Nd3Ni13B2 in P6/mmm; LAK; average volume per atom 13.9 Å³ per atom [observed: volume 13.14 Å³/atom (diffraction)]
lawrencite (FeCl2) in R-3m; PBE; average volume per atom 24.6 Å³ per atom [observed: volume 21.91 Å³/atom (diffraction)]